{"formula": "Ag2 S3 Te1", "sg": "Cc, #9", "xc": "r²SCAN", "volume [Å³/atom]": 23.7, "measured": "volume = 22.90 Å³/atom (diffraction)"}
{"formula": "tin zinc antimonide (SnZn2Sb2)", "sg": "I4cm, #108", "case": "(100) surface plane, 8.3 Å thick layer", "xc": "HSE", "electronic DOS in a window of about ±0.2 eV centered on the Fermi energy [states/eV per atom]": 0.182}
{"formula": "PuOF", "sg": "P4/nmm", "case": "(100) surface, 7.8 Å film", "xc": "GGA-PBEsol", "remark": "doubtful", "electron work function [eV]": 2.50}
{"formula": "N2 Te1 U2", "sg": "P-3m1, #164", "xc": "GGA-PBEsol", "electronic DOS in a window of about ±0.4 eV centered on the Fermi energy [states/eV per atom]": 1.816, "degree of spin polarisation around EF [%]": 69.69, "maximum spin magnetic moment on a single atom [μB]": 1.399}